Calculated properties

Calculations on TaNbP2 [Cm] with GGA-PBE yield a K0 of 196 GPa.

Calculations on the (10-10) surface of hcp Al [P63/mmc] (9.8 Å film) with GGA-PBEsol yield a workfunction of 4.1 eV. Experimentally, Al (Fm-3m) has a work function of 4.08 eV (approximate, electrode metal).

Calculations on Pb4SnSeTe3S [Imm2] with PET-MAD-S 1.6 (machine-learned potential) yield a maximum phonon frequency at Γ (simulation cell) of 181.8 1/cm.

With PET-MAD-S 1.6 (machine-learned potential), we obtain for normal spinel MgIn2S4 a maximum phonon frequency at Γ (simulation cell) of 358.4 1/cm.

Calculations on GeSi3(100) [Pmn21] (film thickness: 5.8 Å, termination: H) with DFT-LDA yield an ionisation energy of 4.7 eV.

Calculations on Cr(Mo) (site 1 of 3) in WMo3S5Se3 [Cm] (on 1 of 6 sublattice sites) with r2SCAN+rVV10 (remark: doubtful) yield an energy of substitution of 1.1 eV.

With GGA-PBEsol, we obtain for Mg4Te3S [Pm-3m] a crystal density of 4.454 g/cm^3, an average nearest-neighbor distance ⟨dNN⟩ of 2.879 Å, a lattice parameter a of 5.758 Å, an avg. distance from Te to its 6 NNs of 2.879 Å and an avg. distance from S to its 6 NNs of 2.879 Å.

Calculations on SrCaSi(010) [Pnma] (7.3 Å thick) with GGA-PBE yield an E_vac − E_CBM of 2.0 eV.

With PET-MAD-S 1.6 (machine-learned potential), we obtain for CdPb3Sn2S6 [Pm] a shear modulus (VRH average) of 20.58 GPa, a Hill-averaged Young's modulus of 53.18 GPa, a maximum phonon frequency at Γ (simulation cell) of 241.3 1/cm, a Voigt-Reuss-Hill Poisson ratio ν_VRH of 0.292, a speed of sound (longitudinal, polycrystalline) of 3.309 km s⁻¹ and a polycrystalline shear wave velocity of 1.793 km s⁻¹.

With PET-OMat-S (machine-learned potential), we obtain for Sn4P3 [R-3m] a mean atomic volume of 24 Å^3/atom.

With GGA-PBE, we obtain for CuAu-type NiPt(101) (17.4 Å thick) a workfunction of 5.3 eV.

Calculations on InF3 [R-3c] with MACE-MPA-0 (machine-learned potential) yield a mean atomic volume of 16 Å^3/atom. Measurements on InF3 (R-3c) find a volume of 15.19 Å³/atom (diffraction).

Calculations on CrGe2S3 [Immm] with r2SCAN meta-GGA yield a crystal density of 4.405 g/cm^3, an average nearest-neighbor distance ⟨dNN⟩ of 2.585 Å, a lattice parameter a of 3.727 Å, a unit-cell edge length b of 5.298 Å, a lattice parameter c of 11.20 Å and an avg. distance from S to its 6 NNs of 2.643 Å.

With r2SCAN meta-GGA, we obtain for a 2D slab of HfZr2TiS8 a mixing enthalpy ΔH_mix with respect to Hf3TiS8 and Zr3TiS8 in the same 2D structure of 0.106 meV atom⁻¹.

Calculations on F(O) in rutile-type RhO2 (on 1 of 16 sublattice sites) with r2SCAN meta-GGA yield an energy of substitution of -0.9 eV.

Calculations on the (001) surface of CoNiAl2 [P21] (4.6 Å film) with r2SCAN meta-GGA (remark: doubtful: it includes the strain energy of another functional's geometry) yield a γ_surf of 2.1 J/m².